Simulation summary

With DFT-r2SCAN, we obtain for a (110)-oriented Ca₃GeN surface in Pm3̄m a work function of 2.33 eV.

With r2SCAN+U+rVV10, we obtain for MnLiI₃ in R3̄ a largest atomic moment of 4.62 μB, a magnetisation of 0.00 T and a lead of parallel spins over the best other order of -2 meV per magnetic atom.

Calculations on HgCu₂GeTeS₃ in Cm with DFT-HSE06 yield a calculated band gap of 0.85 eV.

With DFT-r2SCAN, we obtain for yttrium pyrogermanate in P1̄ a bulk modulus of 126 GPa.

With DFT-r2SCAN, we obtain for Ba₃BO₃As in P6₃/mmc an electronic permittivity by r2SCAN of 4.83.

Calculations on a (001)-oriented Au₃La₄Ge surface in Pmm2 with DFT-r2SCAN (remark: on the first side of (001), with the saddle 0.07 eV below the gas) yield a barrier to splitting gaseous NH3 in r2SCAN of 0.00 eV.

Calculations on B20 rhodium silicide in P2₁3 with DFT-r2SCAN yield a volume of 12.8 Å³/atom. Experiment gives RhSi (P21/c) a volume of 13.04 Å³/atom (diffraction).

Calculations on the neutral point defect V_N in PtPdMo₃N in P2₁3 (N-rich) with DFT-r2SCAN yield a formation energy of 2.75 eV.